Hf2PdCu2 (space group P4/mbm, no. 127), (1 0 1) surface plane, 12.3 Å thin film by GGA-PBEsol → work function 3.81 eV
ordered In0.5Al0.5S (space group P-1, no. 2) by GGA-PBEsol → lattice constant a 5.889 Å, lattice constant b 6.321 Å, lattice constant c 6.341 Å, density 3.695 g/cm³, mean distance to the nearest neighbour 2.433 Å, mean distance from Al to its 4 nearest neighbours 2.273 Å
ordered Si0.5Ge0.5 (space group Pmm2, no. 25) by GFN1-xTB (tight binding) → calculated widest gap near the Fermi level 0.248 eV, calculated gap between filled and empty levels 0.248 eV; vs measured: Si0.5Ge0.5 (alloy, amorphous): optical gap 1.43 eV (film, hydrogenated a-Si,Ge:H, about 50 at.% Ge, magnetron sputtered, Tauc plot)
Ba2PdSe (space group R-3m, no. 166), neutral V(Ba), 28-site supercell, all Δμ = 0 relative to the elemental phases by r²SCAN (remark: doubtful) → formation energy 5.25 eV
YScIn6 (space group P4/mmm, no. 123), Pb(In) (next to 8 In and 4 Y), 1 in every 24 substituted by LDA (remark: doubtful: it includes the strain energy of another functional's geometry) → substitution energy 0.21 eV
CdZnSe2 (space group C2), Bi substituting for Se (next to 1 Cd and 3 Zn), 1 in 18 by r²SCAN → substitution energy 2.99 eV
PtPd2Te6 (space group R-3, no. 148), (11-20) surface plane, 10.5 Å thin film by HISS → density of states within about 0.2 eV of the Fermi level 0.226 states/eV per atom
SrCa2Pd2 (space group P4/mbm), neutral Sr vacancy, 30-atom cell by HSE → density of states within about 0.4 eV of the Fermi level 0.398 states/eV per atom
TiMo3C2N2 (space group P3m1, no. 156), neutral V(N) (next to 6 Mo), 32-atom supercell by HSE → density of states within about 0.4 eV of the Fermi level 0.276 states/eV per atom, spin polarisation near the Fermi level -2.86 %, net spin moment of the cell 4.786 μB, largest spin moment on one atom 0.552 μB
Hf2NbAg (space group P4/mmm, no. 123), neutral V(Hf), 32-site supercell, all Δμ = 0 relative to the elemental phases by GGA-PBEsol → formation energy 2.81 eV
WO2 (space group Fm-3m), (110) surface, 5.2 Å film by r²SCAN+rVV10 → calculated band gap 0.00 eV
Cs2SrSn2Se4 (space group C2/m) by GGA-PBEsol → volume 33.9 Å³ per atom
ordered In0.125Al0.875P0.625As0.375 (space group Cm, no. 8), neutral Cu(i), 32-site supercell, all Δμ = 0 relative to the elemental phases by GGA-PBEsol → formation energy 1.70 eV
Y2ZrN3 (space group I4/mmm, no. 139), neutral V(Zr), 30-atom supercell by r²SCAN+D3(BJ)-ATM → density of states within about 0.4 eV of the Fermi level 0.109 states/eV per atom
SrRuGe3 (space group P63/mmc, no. 194), (11-20) surface plane, 9.2 Å thin film by GGA-PBEsol → work function 4.14 eV
L21 NbCo2Al, Fe(Co), 1 in every 16 substituted by optB88-vdW (remark: doubtful: it includes the strain energy of another functional's geometry) → substitution energy 0.12 eV
PtPd6Cu (space group P4/mmm, no. 123) by r²SCAN → density of states within about 0.4 eV of the Fermi level 1.415 states/eV per atom
Mg3La4Ge (space group P4/mmm, no. 123) by GGA-PBEsol → density of states within about 0.4 eV of the Fermi level 0.969 states/eV per atom
CuAu-type NbIr, Ag(Ir), 1 in every 16 substituted by TM (remark: doubtful: it includes the strain energy of another functional's geometry) → substitution energy 1.59 eV
Ba3YSb3 (space group C2/c, no. 15), Rb(Ba) (4-fold site), 1 in every 12 substituted by SevenNet-l3i5+D3(BJ) (machine-learned potential) → substitution energy 1.26 eV
Po (space group R-3m, no. 166), (11-20) surface plane, 11.9 Å thin film by GGA-PBEsol → work function 4.52 eV
NbRu5Al4 (space group P4/mmm, no. 123), (1 1 0) surface plane, 8.6 Å thin film by r²SCAN → mean distance to the nearest neighbour 2.565 Å, distance between the film's outermost nuclei 6.750 Å, shortest distance between two atoms 2.526 Å
ScNi2P2 (space group I4/mmm, no. 139) by r²SCAN+rVV10 → volume 12.8 Å³ per atom
Hf5S4Se6 (space group P-1), Te substituting for S (site 2 of 2), 1 in 8 by HSE06+D3(BJ) → calculated widest gap near the Fermi level 1.214 eV, calculated gap between filled and empty levels 1.214 eV; vs measured: undoped HfS0.8Se1.2 (alloy, CdI2-type layered hexagonal, P-3m1): band gap 1.54 eV (300 K, optical absorption)
SrSnO3 (space group R-3c), (11-20) surface, 5.8 Å film by HSE → surface energy 1.04 J/m²
ZrIr2In (space group I4/mmm, no. 139), (1 0 0) surface plane, 6.4 Å thin film by PET-MAD-S 1.6 (machine-learned potential) → surface energy 1.96 J/m²
AuCu2InS4 (space group I-42m, no. 121) by HSEsol (remark: doubtful: the average over energy may be far from the value at the Fermi level itself, and can even change the other way) → density of states within about 0.4 eV of the Fermi level 0.462 states/eV per atom
TiMo4S8Se2 (space group Cm, no. 8) by r²SCAN+D3(BJ) → mean spacing of the layers 6.111 Å
ordered Cd0.5Hg0.5Se0.5Te0.5 (space group R3m, no. 160), (11-20) surface plane, 4.5 Å thin film by HSEsol → electron affinity 3.70 eV
ordered In0.4Ga0.6As0.6Sb0.4 (space group Cm, no. 8), neutral V(As) (next to 3 Ga and 1 In), 30-atom supercell by r²SCAN → mean outward shift of the defect site's first shell of neighbours -0.548 Å, largest shift of a host atom 2.556 Å
MnGeTe3 (space group R-3), sheet, 1 layer by mBEEF → work function 5.24 eV
Sc2ZnN (space group Cmcm, no. 63), (0 0 1) surface plane, 8.8 Å thin film by GAM (remark: doubtful: it includes the strain energy of another functional's geometry) → surface energy 1.30 J/m²